Simulation summary

According to r²SCAN+U, the (010) surface of LaWO4 (No. 13) (on: anion) has an adsorption energy of atomic hydrogen on a surface anion of -0.13 eV.
Experimentally, Nb2O5 (C2/c) has a volume of 11.91 Å³/atom (diffraction). According to r2SCAN meta-GGA, B-Nb2O5 (No. 15) has a mean atomic volume of 12.1 Å^3/atom.
According to r2SCAN meta-GGA, rocksalt SnTe (No. 225) (elements: metals) has a lowest formation energy of an AB + BA antisite defect pair of 1.56 eV.
At the r²SCAN0 level, Sr23Ca8CuO32 (No. 47) shows a formation energy from the elements of -2.90 eV/atom.